{"formula": "spodumene (LiAlSi2O6)", "xc": "revPBE", "lattice constant a [Å]": 9.708, "lattice constant b [Å]": 8.544, "lattice constant c [Å]": 5.307, "cell angle β [degrees]": 110.77, "observed": "a = 9.474, b = 8.39, c = 5.219 Å (powder, 295 K, X-ray diffraction, on the paper's own axes)"}
{"formula": "delafossite CoPdO2", "sg": "R-3m", "xc": "DFT (r2SCAN)", "lattice constant a [Å]": 2.825, "lattice constant c [Å]": 17.749, "observed": "a = 2.83, c = 17.745 Å (3R delafossite, powder X-ray diffraction)"}
{"formula": "orthorhombic Rh2Si", "sg": "Pnma", "xc": "hybrid DFT (HSE06)", "lattice constant a [Å]": 5.471, "lattice constant b [Å]": 3.905, "lattice constant c [Å]": 7.270, "observed": "a = 5.41, b = 3.93, c = 7.38 Å (X-ray diffraction, on the paper's own axes)"}
{"formula": "zircon-type holmium orthophosphate", "xc": "revPBE", "lattice constant a [Å]": 7.012, "lattice constant c [Å]": 6.056, "observed": "a = 6.891, c = 6.031 Å (zircon)"}
{"formula": "hexagonal rhenium diboride", "xc": "r2SCAN+rVV10", "lattice constant a [Å]": 2.898, "lattice constant c [Å]": 7.456, "observed": "a = 2.901, c = 7.482 Å (hexagonal ReB2 type, powder X-ray diffraction)"}
{"formula": "antifluorite potassium telluride", "xc": "PBE0", "lattice constant a [Å]": 8.186, "observed": "a = 8.233 Å (anti-fluorite)"}
{"formula": "defect chalcopyrite zinc thiogallate", "xc": "BLYP", "lattice constant a [Å]": 5.489, "lattice constant c [Å]": 10.709, "observed": "a = 5.274, c = 10.44 Å (thiogallate)"}
{"formula": "Pb2(VO)3(SeO3)5", "sg": "Pnma", "xc": "r2SCAN0", "lattice constant a [Å]": 16.986, "lattice constant b [Å]": 10.686, "lattice constant c [Å]": 9.015, "observed": "a = 17.013, b = 10.71, c = 9.059 Å (293 K, diffraction, on the paper's own axes)"}
{"formula": "V5Si3", "sg": "I4/mcm", "xc": "B3LYP", "lattice constant a [Å]": 9.388, "lattice constant c [Å]": 4.724, "observed": "a = 9.428, c = 4.755 Å (tetragonal)"}
{"formula": "monoclinic K2CuGa3Se6", "sg": "C2/c", "xc": "DFT-PBEsol", "lattice constant a [Å]": 10.996, "lattice constant b [Å]": 11.013, "lattice constant c [Å]": 20.739}
{"formula": "B1 lanthanum antimonide", "xc": "vdW-DF3-opt2", "lattice constant a [Å]": 6.496, "observed": "a = 6.488 Å (NaCl type)"}
{"formula": "sulvanite copper niobium sulfide", "sg": "P-43m", "xc": "r2SCAN0", "lattice constant a [Å]": 5.528, "observed": "a = 5.5 Å (294 K, diffraction)"}
{"formula": "monoclinic rubidium carbonate", "sg": "P21/c", "xc": "AM05", "lattice constant a [Å]": 5.913, "lattice constant b [Å]": 10.053, "lattice constant c [Å]": 7.681, "cell angle β [degrees]": 95.28}
{"formula": "chalcopyrite CdSnP2", "sg": "I-42d", "xc": "DFT-PBE", "lattice constant a [Å]": 5.977, "lattice constant c [Å]": 11.722, "observed": "a = 5.9, c = 11.513 Å (X-ray diffraction)"}
{"formula": "L21 Ni2HfGa", "xc": "DFT (r2SCAN)", "lattice constant a [Å]": 6.016, "observed": "a = 6.045 Å (diffraction)"}
{"formula": "monoclinic KZn4(BO3)3", "sg": "P2/c", "xc": "r2SCAN+rVV10", "lattice constant a [Å]": 6.801, "lattice constant b [Å]": 4.981, "lattice constant c [Å]": 12.359, "cell angle β [degrees]": 91.61}
{"formula": "half-Heusler ErPdSb", "xc": "B3LYP", "lattice constant a [Å]": 6.612, "observed": "a = 6.472 Å (single crystal, single-crystal X-ray diffraction)"}
{"formula": "zircon-type cerium orthovanadate", "xc": "vdW-DF3-opt2", "lattice constant a [Å]": 7.302, "lattice constant c [Å]": 6.449, "observed": "a = 7.383, c = 6.485 Å (zircon, powder, XRD)"}
{"formula": "Cs2MgSn3Se8", "sg": "P212121", "xc": "RPBE", "remark": "it relaxed far from the starting structure", "lattice constant a [Å]": 8.256, "lattice constant b [Å]": 15.140, "lattice constant c [Å]": 19.374, "observed": "a = 7.905, b = 12.766, c = 18.474 Å (293 K, diffraction, on the paper's own axes)"}
{"formula": "orthorhombic thorium sesquisulfide", "sg": "Pnma", "xc": "HSE06+D3", "lattice constant a [Å]": 10.719, "lattice constant b [Å]": 3.877, "lattice constant c [Å]": 10.670, "observed": "a = 10.99, b = 3.96, c = 10.85 Å (diffraction, on the paper's own axes)"}
{"formula": "beta-brass (CuZn)", "sg": "Pm-3m", "xc": "AM05", "lattice constant a [Å]": 2.908, "observed": "a = 2.95 Å (β' (β-brass), CsCl type, 298 K)"}
{"formula": "manganese germanium diphosphide chalcopyrite", "xc": "r2SCANh", "lattice constant a [Å]": 5.613, "lattice constant c [Å]": 10.589}
{"formula": "chalcopyrite cadmium silicon arsenide", "xc": "LAK", "lattice constant a [Å]": 6.020, "lattice constant c [Å]": 11.057, "observed": "a = 5.884, c = 10.882 Å (chalcopyrite, 298 K)"}
{"formula": "Hf2SnC MAX phase", "sg": "P63/mmc", "xc": "rev-vdW-DF2", "lattice constant a [Å]": 3.331, "lattice constant c [Å]": 14.362, "observed": "a = 3.32, c = 14.39 Å (211 MAX phase)"}
{"formula": "orthorhombic cesium triborate", "sg": "P212121", "xc": "r2SCAN+D3", "lattice constant a [Å]": 6.417, "lattice constant b [Å]": 8.537, "lattice constant c [Å]": 8.724, "observed": "a = 6.18, b = 8.48, c = 9.17 Å (diffraction, on the paper's own axes)"}
{"formula": "orthorhombic aluminum tungstate", "xc": "B3LYP", "lattice constant a [Å]": 12.827, "lattice constant b [Å]": 9.153, "lattice constant c [Å]": 9.228}
{"formula": "hexagonal Ba3NiSb2O9", "sg": "P63mc", "xc": "r2SCAN+D4", "lattice constant a [Å]": 5.783, "lattice constant c [Å]": 14.310, "observed": "a = 5.837, c = 14.392 Å (diffraction)"}
{"formula": "monoclinic aluminium iodide", "sg": "P21/c", "xc": "DFT (r2SCAN)", "lattice constant a [Å]": 9.841, "lattice constant b [Å]": 6.325, "lattice constant c [Å]": 12.265, "cell angle β [degrees]": 108.08}
{"formula": "rhombohedral boron subphosphide", "sg": "R-3m", "xc": "hybrid DFT (HSE06)", "lattice constant a [Å]": 5.966, "lattice constant c [Å]": 11.794, "observed": "a = 5.984, c = 11.85 Å (rhombohedral, hexagonal axes)"}
{"formula": "tetragonal K3NaSn3Se8", "sg": "P4/nbm", "xc": "HSEsol", "lattice constant a [Å]": 8.132, "lattice constant c [Å]": 13.665}
{"formula": "monoclinic tungsten dioxide", "xc": "rVV10", "lattice constant a [Å]": 5.642, "lattice constant b [Å]": 4.963, "lattice constant c [Å]": 5.742, "cell angle β [degrees]": 120.39, "observed": "a = 5.575, b = 4.9, c = 5.663 Å (polycrystal, powder X-ray diffraction, on the paper's own axes)"}
{"formula": "HgSO4", "sg": "Pmn21", "xc": "rev-vdW-DF2", "lattice constant a [Å]": 6.628, "lattice constant b [Å]": 4.828, "lattice constant c [Å]": 4.887, "observed": "a = 6.572, b = 4.778, c = 4.812 Å (diffraction, on the paper's own axes)"}